First-principles data

Compound	Space group	System	Theory	Remark	Result	measured
Ni2SiGe	Pmc21	(010) surface, 17.0 Å film	r2SCAN	doubtful: it includes the strain energy of another functional's geometry	surface energy γ 2.19 J/m2	-
Ga3GdO6	No. 146	-	MACE-MPA-0+D3(BJ) (machine-learned potential)	-	Θ_D (elastic) 450.2 K	-
Li7Pb2	Cmmm	Cd substituting for Pb (next to 13 Li and 1 Pb), 1 in 8	PW91	doubtful	substitutional energy 0.49 eV	-
TiWCN	P3m1	Zr substituting for Ti, 11.1% Zr	r2SCAN	doubtful	M_tot per cell 5.122 Bohr magnetons	-
Al3Na7O8	No. 2	point defect Ga_Al (site 2 of 3), 1 in every 6 substituted	PBE0+D3(BJ)	-	calculated largest E_g near the Fermi energy 5.167 eV; calculated E_LUMO − E_HOMO 5.167 eV	-
H2CdO2	P-3m1	sheet, 1 layer	LDA	-	conduction band minimum below the vacuum level 2.15 eV	-
WIn3	No. 225	-	PBE	doubtful: the cell and its end members may not have kept one structure	ΔH_mix from the Im-3m end members W and In 906.2 meV/atom	-
SnMgTiTe4	R3m	sheet, 2 layers	LDA	doubtful	WF 5.06 eV	-
(11-20)-oriented WC-type TaN surface	-	slab thickness = 4.4 Å	WC	-	WF 3.80 eV	TaN (phase not stated): work function 4.3 eV (film, approximate, gate metal)
(100)-oriented Al8Co3 surface	No. 12	slab thickness = 12.1 Å	PET-OMat-S (machine-learned potential)	-	surface energy γ 0.95 J/m2	-
TaMoCN	P-6m2	O substituting for N, 1 in 8	PBEsol	-	substitutional energy -1.30 eV	-
NiSi3P4	No. 121	point defect As_Si (site 2 of 2), 1 in every 12 substituted	r2SCAN	-	substitutional energy 1.76 eV	-
MoTiN	No. 109	-	PBE	-	density of states within about 0.2 eV of the Fermi energy 0.828 states/eV per atom	-
InAlGaP2As	No. 8	-	MACE-MPA-0 (machine-learned potential)	-	longitudinal sound velocity v_l (polycrystalline) 5.380 km s⁻¹; aggregate shear-wave velocity V_S 2.882 km s⁻¹; Θ_D (elastic) 334.5 K	-
BaSrTa2N2O4	I-42m	-	PBE	-	heat of formation -2.41 eV/atom	-
Fe2CoAg	Pmmm	(110) surface, 8.6 Å film	PBE	-	density of states within about 0.2 eV of the Fermi energy 1.031 states/eV per atom; spin polarisation near the Fermi level -70.53 %; maximum atom-resolved spin moment 2.770 Bohr magnetons	-
beta-MgCl2	P-3m1	sheet, 3 layers	LDA	-	conduction band minimum below the vacuum level 2.98 eV	-
MoTe2	No. 11	free-standing 2D crystal, 1-layer slab	WC	-	WF 4.56 eV	MoTe2 (1T' (monoclinic), P21/m): work function 4.5 eV (film, UPS)
Mg3Si2GeP6	No. 157	-	PBE+D3(BJ)	doubtful: the average over energy may be far from the value at the Fermi level itself, and can even change the other way	density of states within about 0.4 eV of the Fermi energy 0.205 states/eV per atom	-
(100)-oriented WMgSr2O6 surface	No. 87	slab thickness = 8.3 Å	PBEsol	-	calculated band gap E_g 1.84 eV	bulk WMgSr2O6 (I4/m): optical gap 3.6 eV (at room temperature, from the onset of optical absorption)
(11-20)-oriented NiCoFe surface	No. 156	slab thickness = 8.0 Å	PBE	-	surface energy γ 2.12 J/m2	-
ordered FeGe0.5Si0.5	No. 31	-	MACE-MPA-0 (machine-learned potential)	-	K_0 137 GPa	-
ordered Sb2S1.5Te1.5	No. 8	free-standing 2D crystal, 3-layer slab	PBE+D3(BJ)	-	cleavage energy E_cl 0.41 J/m2	-
Co3La2	No. 64	-	MACE-MPA-0 (machine-learned potential)	-	V/N 19.2 Å³ per atom	volume 19.59 Å³/atom (diffraction)
(100)-oriented monoclinic Ga2O3 surface	-	slab thickness = 17.9 Å	PBEsol+D3	doubtful: it includes the strain energy of another functional's geometry	surface energy γ 0.85 J/m2	-
Sb4SSe2Te3	-	sheet	PBEsol	doubtful	conduction band minimum below the vacuum level 4.69 eV	-
Ti2HfY	No. 25	-	PET-OMat-S (machine-learned potential)	-	V/N 22.2 Å³ per atom	-
TaNbAsP	Imm2	(010) surface, 8.5 Å film	optB88-vdW	doubtful: it includes the strain energy of another functional's geometry	surface energy γ 2.69 J/m2	-
(110)-oriented Heusler SnNi2Li surface	-	slab thickness = 8.5 Å	PET-OMat-S (machine-learned potential)	-	surface energy γ 1.02 J/m2	-
(11-20)-oriented CsAsF6 surface	No. 148	slab thickness = 7.4 Å	PBE	-	valence band maximum below the vacuum level 9.21 eV	-
Al5Cu3Rh2	No. 8	-	PBE	-	V/N 14.5 Å³ per atom	-
ordered Hf0.75Zr0.25O2	No. 121	point defect V_O^0 (4-fold site), supercell size: 24 atoms, reference: pure elements	PBEsol	-	formation energy E_f 6.22 eV	-